Simulation summary

compound	space group	method	E_f [eV atom⁻¹]	expt.
rocksalt LaS	-	PET-OMat (a learned potential that was trained on PBE), at its own relaxed structure and not DFT's	-2.16	formation enthalpy = -455 kJ/mol (298 K, thermochemical tables)
SbTeI	C2/m	SCAN	-0.20	formation enthalpy = -55.9 kJ/mol (at 298 K, by electromotive force measurements)
AgCs₂F₄	Cmce, #64	r2SCAN-L	-2.24	-
demicheleite-(I) (BiSI)	Pnma	r2SCAN, corrected for spin-orbit coupling	-0.38	formation enthalpy = -116.3 kJ/mol (powder, 298 K, decomposition pressure measurements)
FeB-type HfSi	-	BLYP	-0.57	formation enthalpy = -142 kJ/mol (298 K)
marcasite-type OsP₂	-	SCAN	-0.58	formation enthalpy = -31.5 kcal/mol (298 K)
tetragonal BiOBr	P4/nmm, #129	PBE	-1.12	formation enthalpy = -297 kJ/mol
WCl₄	C2/m, #12	LAK	-1.13	formation enthalpy = -443.1 kJ/mol, or -0.9185 eV/atom (298 K)
tetragonal rutile SnO₂	-	BEEF-vdW	-1.63	formation enthalpy = -138.8 kcal/mol, or -2.006 eV/atom (rutile)
SnHf₂C MAX phase	-	r2SCAN	-0.83	-
CuP2	P21/c	vdW-DF-cx	-0.13	formation enthalpy = -121 kJ/mol, or -0.418 eV/atom (298 K)
BaHgS2	Pmc21	HSEsol	-1.36	-